{"formula": "Sc₂GaYN₄", "sg": "Imm2", "xc": "PET-OMat-S (machine-learned potential)", "formation energy [eV/atom]": -1.35}
{"formula": "ScAuSTe", "sg": "Pmm2", "xc": "PET-OMAD-S (machine-learned potential)", "formation energy [eV/atom]": -0.91}
{"formula": "tetragonal sodium tantalate", "xc": "GGA-PBE", "formation energy [eV/atom]": -2.63, "measured": "NaTaO3 (orthorhombic perovskite, Pnma): formation enthalpy -1378 kJ/mol (powder, 298 K, oxide melt solution calorimetry with thermochemical cycle)"}
{"formula": "Li₂Be₂SiS", "sg": "P4mm", "xc": "LDA", "formation energy [eV/atom]": -0.45}
{"formula": "CuPt-ordered Ga₂AsSb", "sg": "R3m", "xc": "PET-OMAD-S (machine-learned potential)", "formation energy [eV/atom]": -0.19}
{"formula": "NaLiTa₂O₆", "sg": "R32", "xc": "LDA", "remark": "doubtful: it includes the strain energy of another functional's geometry", "formation energy [eV/atom]": -2.97}
{"formula": "KAlTe₂", "sg": "Amm2", "xc": "AM05", "remark": "doubtful: it includes the strain energy of another functional's geometry", "formation energy [eV/atom]": -0.49}
{"formula": "Mo₃ReS₈", "sg": "Pmm2", "xc": "optB88-vdW", "formation energy [eV/atom]": -0.97}
{"formula": "Fe₂Co", "sg": "Fmmm", "xc": "optB86b-vdW", "formation energy [eV/atom]": 0.00}
{"formula": "CdSiN2", "sg": "P3m1", "xc": "GGA-PBEsol", "formation energy [eV/atom]": -0.24}
{"formula": "K₂CuFeF₆", "sg": "P4/mmm", "xc": "AM05", "formation energy [eV/atom]": -2.29}
{"formula": "Ni₅Au₇AgSn₃", "sg": "Amm2", "xc": "GGA-PBEsol", "formation energy [eV/atom]": 0.01}
{"formula": "Li₃InAs₂Mo₂O₁₄", "sg": "P1̄", "xc": "LDA", "remark": "doubtful: it includes the strain energy of another functional's geometry", "formation energy [eV/atom]": -2.02}
{"formula": "C₂Si₃", "sg": "R3m", "xc": "GGA-PBE", "formation energy [eV/atom]": 0.45}
{"formula": "PdTl₂Si₂", "sg": "P3̄m1", "xc": "PET-OMAD-S (machine-learned potential)", "formation energy [eV/atom]": 0.15}
{"formula": "Mg₄SSe₃", "sg": "Cc", "xc": "r²SCAN", "remark": "doubtful: it includes the strain energy of another functional's geometry", "formation energy [eV/atom]": -1.52}
{"formula": "Pb₂Zn₂S₃Se", "sg": "P3m1", "xc": "GGA-PBEsol", "formation energy [eV/atom]": -0.48}
{"formula": "PbAl2TiO6", "sg": "R32", "xc": "TPSS", "remark": "doubtful: it includes the strain energy of another functional's geometry", "formation energy [eV/atom]": -2.44}
{"formula": "Ba₂TiPbO₆", "sg": "P4/mmm", "xc": "GGA-PBE", "formation energy [eV/atom]": -2.35}
{"formula": "AgInS2", "sg": "P3m1", "xc": "GGA-PBEsol", "formation energy [eV/atom]": -0.34}
{"formula": "Zn₆S₅Te", "sg": "P3m1", "xc": "GGA-PBEsol", "formation energy [eV/atom]": -0.70}
{"formula": "InGaScAlO₆", "sg": "R3", "xc": "GGA-PBEsol", "formation energy [eV/atom]": -2.53}
{"formula": "Hf₃Ti₄N₇", "sg": "C2/m", "xc": "optB86b-vdW", "remark": "doubtful: it includes the strain energy of another functional's geometry", "formation energy [eV/atom]": -1.96}
{"formula": "Ti₂MoN₃", "sg": "P3̄m1", "xc": "LDA", "remark": "doubtful: it includes the strain energy of another functional's geometry", "formation energy [eV/atom]": -1.70}